zinc telluride (P6$_{4}$22, no. 181), -2% biaxial strain in the (10-10) plane
functional: SG4
theoretical minimum direct energy gap: 0.467 eV
measured: unstrained ZnTe (F-43m): band gap 2.39 eV (2 K)